First-principles data

At the HSE06+D3(BJ) level, N in P-1, triclinic (+0.75% [010] uniaxial strain) shows a calculated band gap Eg of 8.9 eV. Experimentally, N2 (Pa-3) has an optical gap of 8.5 eV (film, 6 K, VUV absorption).
At the HSEsol level, Gd3Pb7 in Cmmm, orthorhombic shows a calculated band gap Eg of 0.0 eV.
According to PBEsol+DMFT, Ni3Ga in I4/mmm, tetragonal has a largest long-lived d-shell local moment in the paramagnetic state of 0.215 μB, a largest equal-time local magnetic moment of any d shell of 1.019 μB and a quasiparticle mass enhancement 1/Z of 1.696.
At the PET-MAD-S 1.6 (machine-learned potential) level, CuCd2InSe4 in Cm, monoclinic shows an E_form of -0.6 eV/atom.
At the r²SCAN level, KVS2O8 in C2/m shows a calculated band gap Eg of 0.6 eV.
According to DFT-LDA, SrRhIrGe2 in I-4m2, tetragonal has a density of states within about 0.2 eV of the Fermi energy of 0.281 states/eV per atom.
According to PBEsol+DMFT, CrHf2Pd in Fm-3m, cubic has a largest long-lived d-shell local moment in the paramagnetic state of 0.672 μB, a largest equal-time local magnetic moment of any d shell of 2.055 μB and a quasiparticle mass enhancement 1/Z of 1.431.
According to r²SCAN, Ti2MoGe2Si4 in C222, orthorhombic (-0.75% isotropic strain within the (100) plane) has a mean atomic volume of 14 Å³/atom.